a (100)-oriented GaNbZr surface (P4/nmm) (film thickness 9.6 Å) was studied in r²SCAN, where its surface energy per unit area equals 2.22 J/m2.

A neutral native Sn interstitial in AuSn<sub>2</sub>Zr<sub>6</sub> (P31m) (27 atoms/cell) was studied in r2SCAN+D3(BJ)+SOC, where its mean density of states in a window of roughly ±0.4 eV centred on E<sub>F</sub> equals 0.707 states/eV per atom.

Within mBEEF, the (010) surface of In2GaP2Sb (Imm2) (6.3 Å film) is found to have an electron affinity of 4.37 eV.

Within HSE, Cs<sub>2</sub>KRbSe<sub>2</sub>Te<sub>4</sub> (Cm) is found to have an E<sub>mix</sub> (ref. Cs<sub>2</sub>KRbTe<sub>6</sub> and Cs<sub>2</sub>KRbSe<sub>6</sub>, both Cm) of 44.61 meV per atom.

Within r2SCANh, CdSSe<sub>2</sub>Zn<sub>2</sub> (Cm) is found to have a calculated band-gap energy of 2.20 eV.

Ru substituting for Fe (next to 4 Fe and 8 Ni) in Fe3Ni5 (Cmmm) (1 in 12) was studied in GGA-PBEsol, where its substitutional energy equals 0.57 eV.

Within r²SCAN, In at the Ga position in AgCuGa (P-6m2) (1 in every 12 substituted) is found to have a substitutional energy of 0.27 eV.

Within GGA-PBEsol, Br<sub>4</sub>CaTl<sub>2</sub> (P-1) is found to have an a-axis lattice constant of 4.208 angstrom, a cell length b of 7.294 angstrom and a unit-cell parameter c of 8.606 angstrom.

Within GGA-PBEsol, NaCl-type BiPu (remark: not the ground state) is found to have a mean density of states in a window of roughly ±0.4 eV centred on E<sub>F</sub> of 3.832 states/eV per atom, a near-E<sub>F</sub> spin polarization of 92.45 % and a largest atomic spin magnetic moment of 4.944 μB. Experimentally, it has an ordered moment of 0.5 μB (for Pu).

Ga at the Rh position in CrRh<sub>3</sub> (Pm-3m) (1 in every 24 substituted) was studied in r²SCAN (remark: doubtful: a reported test of magnetic order or of stability may not show what is said of it), where its substitutional energy equals -0.93 eV.

Within GGA-PBEsol, the (001) surface of Ca2MnN3 (P-1) (11.5 Å film) is found to have a surface energy per unit area of 1.06 J/m2.

a (10-10)-oriented Al<sub>3</sub>Ge<sub>2</sub>Mg<sub>3</sub>Pd surface (P-62m) (film thickness 5.8 Å) was studied in r2SCAN+rVV10 (remark: doubtful: it includes the strain energy of another functional's geometry), where its surface energy per unit area equals 1.17 J/m2.

Within HISS, Cr at the vanadium position in CaO<sub>6</sub>V<sub>2</sub> (C2/m) (16.7% Cr-doped) (remark: doubtful) is found to have a calculated maximum bandgap in the neighbourhood of the Fermi energy of 4.188 eV.

Within BEEF-vdW, Se at the O position in HfOZr<sub>3</sub> (R-3m) (1 in every 7 substituted) is found to have a mean density of states in a window of roughly ±0.4 eV centred on E<sub>F</sub> of 0.822 states/eV per atom.

a (10-10)-oriented Hg<sub>2</sub>U surface (P6/mmm) (film thickness 4.4 Å) was studied in r²SCAN, where its electron work function equals 4.11 eV.

AgPd<sub>2</sub>Sc (P4/mmm) was studied in LDA (VWN), where its mean density of states in a window of roughly ±0.4 eV centred on E<sub>F</sub> equals 0.569 states/eV per atom.